DFT results

| Compound | Space group | Case | Method | Remark | Result | lab value |
|---|---|---|---|---|---|---|
| galena (PbS) | Fm-3m, No. 225 | (110)-plane biaxial strain: +1% | AM05 | - | V/N 26 Å^3/atom | unstrained PbS (Fm-3m): volume = 25.98 Å³/atom (200 K, diffraction) |
| hexagonal WTaSi | P-62m, No. 189 | - | DFT-r2SCAN | - | V/N 15 Å^3/atom | - |
| RbBrCl2 | R-3m | +2% biaxial strain in the (0001) plane | DFT-HSE06 | - | computed min. direct gap 4.062 eV; E_strained − E_unstrained 1.276 meV atom⁻¹; mean biaxial stress (tension positive) 0.378 GPa | - |
| rhombohedral Y₂TeS | R3m, No. 160 | - | BEEF-vdW | - | formation enthalpy -1.7 eV per atom | - |
| rhombohedral Pb₃Co₈Mn₄Si | R-3m, No. 166 | - | PET-OMat-S (machine-learned potential) | - | V/N 13 Å^3/atom | - |
| rhombohedral Co₃Ta | R-3m, No. 166 | - | SCAN | - | density of states N(E) averaged over approximately EF ± 0.4 eV 0.805 states/eV per atom | - |
| CaCoZn3 | Pm-3m | on the lattice of BaCoZn3 | DFT-r2SCAN | - | density of states N(E) averaged over approximately EF ± 0.2 eV 0.405 states/eV per atom; maximum local spin moment 0.008 μ_B | - |
| rhombohedral AlCr₂C | R3m, No. 160 | - | rMS-RPBEl | - | density of states N(E) averaged over approximately EF ± 0.2 eV 0.730 states/eV per atom; average vF 2.770 10⁵ m/s | - |
| triclinic C₆H₈N₃S₅Re | P-1, No. 2 | - | rVV10 | - | electron band mass 3.21 m_0 | - |
| tetragonal AuPt₄Ti₅ | P4/mmm, No. 123 | - | HSE12s | - | computed bandgap energy 0.0 eV | - |
| monoclinic AuPF₆ | C2/c, No. 15 | - | DFT-PBEsol | doubtful | V/N 16 Å^3/atom | - |
| NaGaCl3Br | Cm | Cm order with 50% unlike pairs | DFT-PBEsol | - | ρ 2.631 g/cm³; mean nearest-neighbor separation 2.333 Å | - |
| monoclinic Ga₄TeS₃ | Pm, No. 6 | strained +1.12% in shear between [100] and [010] | HSE06+D3 | - | computed bandgap energy 2.0 eV | - |
| hexagonal Fe₂BC | P-6m2, No. 187 | - | SevenNet-l3i5 (machine-learned potential) | - | min. optical phonon freq. at Γ (imag. as negative) 86.92 cm-1 | - |
| tetragonal Bi₃Tl₄Sb | I4/mmm, No. 139 | - | LDA (VWN) | - | density of states N(E) averaged over approximately EF ± 0.2 eV 0.467 states/eV per atom | - |
| monoclinic Sn₂CoAu₄S₇ | C2, No. 5 | - | mBEEF | not the ground state; doubtful | hole conductivity effective mass (directional harmonic mean) 2.231 m_0 | - |
| monoclinic Cu₂B₂S₃Se | Pc, No. 7 | uniaxially strained by -1.5% along [100] | DFT-r2SCAN | - | length of lattice vector a 5.700 Å; unit cell dimension b 7.204 Å; c 5.854 Å; ρ 4.599 g/cm³; mean nearest-neighbor separation 2.029 Å; distance from sulfur to the closest atom in its first coordination shell 1.923 Å | - |
| trigonal NbHf₄S₈Te₂ | P3m1, No. 156 | - | r2SCAN+rVV10 | without LO-TO splitting | ω_max(Γ) 334 cm-1 | - |
| B1 CdS | - | (111)-plane biaxial strain: +2.4% | PET-MAD-S 1.6 (machine-learned potential) | - | V/N 21 Å^3/atom | unstrained CdS (F-43m): volume = 24.81 Å³/atom (diffraction) |
| tetragonal Cu₄Nb₃ | I4/mmm, No. 139 | - | PBEsol+DMFT | - | largest screened d-shell local moment in the paramagnetic phase 0.179 μ_B; largest instantaneous d-shell magnetic moment 1.796 μ_B; m*/m_band 1.156 | - |
| monoclinic Ni₄TiZrHfAs₃P | Pm, No. 6 | (001)-plane biaxial strain: +2% | MACE-MPA-0 (machine-learned potential) | - | V/N 16 Å^3/atom | - |
| trigonal BiSnIn₂Au | P3m1, No. 156 | (0001)-plane biaxial strain: +3% | SCAN+rVV10 | doubtful | E_strained − E_unstrained 9.007 meV atom⁻¹ | - |
| cubic Co₅Zr | F-43m, No. 216 | uniaxially strained by -3.6% along [111] | DFT-PBEsol | - | E_strained − E_unstrained 12.70 meV atom⁻¹; tension-positive uniaxial stress -9.434 GPa | - |
| BN | Fmm2 | - | HSE06+BSE | - | Eb (lowest direct exciton) 0.904 eV; energy of the first bright exciton 4.998 eV; RI at 589 nm (incl. excitons) 2.133 | BN (hexagonal, P63/mmc): exciton binding energy = 150 meV (approximate); BN (zincblende, F-43m): refractive index = 2.1 |